Benchmark for Cd4GeS6 (Cc)

Density. Calculations give 4.64 g/cm³ with r2SCAN+rVV10, 4.54 g/cm³ with r2SCANh, 4.699 g/cm³ with PBEsol, 4.53 g/cm³ with r2SCAN, 4.68 g/cm³ with HSEsol and 4.47 g/cm³ with HSE06. In the lab it is 4.57 g/cm³ (monoclinic), 4.7 g/cm³ (monoclinic) and 4.67 g/cm³ (monoclinic, calculated from X-ray cell).

Volume. Calculations give 23.26 Å³/atom with r2SCAN+rVV10, 23.29 Å³/atom with PET-OMat-S+D3(BJ) (machine-learned potential), 23.76 Å³/atom with r2SCANh, 22.96 Å³/atom with PBEsol, 23.82 Å³/atom with r2SCAN, 24.14 Å³/atom with HSE06, 24.81 Å³/atom with PBE and 23.06 Å³/atom with HSEsol. Measurements give 23.09 Å³/atom (diffraction) and 23.06 Å³/atom (293 K, diffraction).

Band gap. Calculations give 1.29 eV with PBEsol, 1.31 eV with PBE, 1.18 eV with LDA, 2.48 eV with r2SCANh, 2.44 eV with HSE06, 1.86 eV with r2SCAN, 1.84 eV with r2SCAN+rVV10 and 2.37 eV with HSEsol. In the lab it is 2.52 eV and 2.49 eV (single crystal, direct, photocurrent quantum yield spectra).